| Formula | Space group | System | Method | Remark | Result | lab value |
|---|---|---|---|---|---|---|
| Ba$_2$TiSnO$_6$ | #25 | - | DFT (r2SCAN) | - | theoretical direct band gap 3.121 eV | - |
| RuMnAl$_2$ | #123 | - | DFT (LDA) | - | theoretical VBM–CBM gap 0.00 eV | - |
| ThTe$_2$I$_2$ | - | 2D sheet | DFT (r2SCAN) | - | theoretical VBM–CBM gap 1.77 eV | - |
| SnC | R-3m | - | PET-OMAD-S (machine-learned potential) | - | lowest optical phonon frequency at Γ (imaginary shown as negative) 36.30 1/cm | - |
| Rb$_2$AuInBr$_6$ | #225 | - | DFT (PBE) | - | V/N 34.3 A^3/atom | - |
| carbon | #166 | -3% biaxial strain parallel to (0001) | DFT (LDA) | - | theoretical VBM–CBM gap 0.00 eV | unstrained C (diamond, Fd-3m): band gap = 5.6 eV (0 K) |
| germanium disulphide | #122 | under uniaxial strain of +3% in the [110] direction | HSE06@PBE | - | theoretical direct band gap 3.601 eV | - |
| Bi2Se2Te | - | sheet, +0.8% biaxial strain in its plane | DFT (LDA) | without LO-TO splitting | highest optical phonon frequency at Γ 170 1/cm | - |
| NaAgClBr | #160 | - | DFT (PBE) | without LO-TO splitting | highest optical phonon frequency at Γ 156 1/cm | - |
| TaMoC$_2$ | #123 | - | DFT (PBE) | - | ΔE$_f$ -0.26 eV/atom | - |
| ReSTe | #160 | - | rVV10 | without LO-TO splitting | highest optical phonon frequency at Γ 353 1/cm | - |
| PdNiSn$_2$ | #11 | - | PET-OMat-S (machine-learned potential) | - | ΔE$_f$ -0.35 eV/atom | - |
| ZrSnO$_4$ | #5 | +1% biaxial strain parallel to (001) | LAK | - | theoretical VBM–CBM gap 3.25 eV | - |
| Ba2CoMoO6 | Fm-3m | +2% biaxial strain in the (001) plane | DFT (r2SCAN) | - | degree of spin polarisation around E$_F$ -100 %; largest local spin magnetic moment μ$_{spin}$ 2.721 Bohr magnetons | unstrained Ba2CoMoO6 (Fm-3m): ordered moment = 2 μB (for Co, 4 K, neutron diffraction) |
| HfSnSe$_4$ | #164 | - | PBE+D3(BJ) | - | ρ$_{calc}$ 6.772 g/cc; mean nearest-neighbor separation 2.696 Å; lattice parameter a 3.774 Å; lattice parameter c 12.19 Å; average of the 6 shortest interatomic distances from the Hf site 2.682 Å | - |
| V2HfTa2C5 | Immm | -0.8% biaxial strain in the (010) plane | DFT (PBE) | - | theoretical VBM–CBM gap 0.00 eV | - |
| Co$_3$IrCr$_3$C$_7$ | #63 | - | DFT (PBE) | - | magnetic moment per atom 0.33 μB per atom | - |
| ScInO$_3$ | #155 | under an applied pressure of 6 GPa | MACE-MPA-0 (machine-learned potential) | - | V/N 12.2 A^3/atom | - |
| In$_2$NP | #115 | - | DFT (PBEsol) | without LO-TO splitting | highest optical phonon frequency at Γ 431 1/cm | - |
| cesium strontium chloride | #8 | - | MACE-MPA-0 (machine-learned potential) | doubtful | V/N 37.5 A^3/atom | - |
| NbWTi2O8 | Pm, monoclinic | (100) plane strained biaxially by +2.4% | DFT (PBE) | - | DOS within ~0.4 eV of E$_F$ 0.482 states/eV per atom | - |
| orthorhombic MgSiN2 | Pna21 | +1.2% biaxial strain in the (010) plane | PET-OMat-S (machine-learned potential) | - | V/N 11.0 A^3/atom | - |
| MgHgO$_2$ | #38 | - | DFT (PBE) | - | ρ$_{calc}$ 7.999 g/cc; mean nearest-neighbor separation 2.165 Å; lattice parameter a 4.346 Å; cell length b 4.385 Å; lattice parameter c 16.79 Å; average of the 6 shortest interatomic distances from the Hg site 2.520 Å | - |
| C15 NbCo2 | Fd-3m | - | DFT (PBE) | - | ρ$_{calc}$ 9.181 g/cc; mean nearest-neighbor separation 2.517 Å; lattice parameter a 6.731 Å; average of the 16 shortest interatomic distances from the Nb site 2.822 Å | a = 6.784 Å (X-ray powder diffraction) |
| willemite-II trisilicon tetranitride | - | under an applied pressure of 6 GPa | PBE0@PBE | - | theoretical VBM–CBM gap 6.28 eV | Si3N4 (cubic spinel, Fd-3m) at ambient pressure: band gap = 4.8 eV (powder, soft X-ray absorption and emission spectroscopy) |
| Au$_2$CuSn$_3$ | #12 | -2.4% biaxial strain parallel to (100) | DFT (r2SCAN) | - | DOS within ~0.4 eV of E$_F$ 0.347 states/eV per atom; ΔE vs. the undeformed cell 11.54 meV per atom; mean in-plane stress σ$_∥$ (positive = tensile) -3.568 GPa | - |
| Sc$_2$LuAlO$_6$ | #187 | - | vdW-DF2 | - | theoretical VBM–CBM gap 3.57 eV | - |
| copper indium selenide | #115 | +2% biaxial strain parallel to (001) | rSCAN | - | V/N 24.9 A^3/atom | unstrained CuInSe2 (I-42d): volume = 24.30 Å³/atom (293 K, diffraction) |
| La$_2$ScVO$_6$ | #123 | - | DFT (PBE) | doubtful: it includes the strain energy of another functional's geometry | ΔE$_f$ -3.06 eV/atom | - |
| Ta$_2$NbSbO$_{10}$ | #6 | under uniaxial strain of +2% in the [100] direction | DFT (PBE) | - | lattice parameter a 3.971 Å; cell length b 3.871 Å; lattice parameter c 13.08 Å; ρ$_{calc}$ 6.082 g/cc; mean nearest-neighbor separation 1.909 Å; shortest bond length from Ta to its first coordination sphere 1.846 Å | - |
| LiCaBr$_3$ | #221 | - | DFT (r2SCAN) | - | electron effective mass m* 0.49 m0 | - |
| CoNi$_4$Si$_{10}$ | #12 | +1% biaxial strain parallel to (001) | DFT (PBEsol) | - | lattice parameter a 12.72 Å; cell length b 3.840 Å; lattice parameter c 9.267 Å; ρ$_{calc}$ 4.905 g/cc; mean nearest-neighbor separation 2.315 Å; shortest bond length from Ni to its first coordination sphere 2.319 Å | - |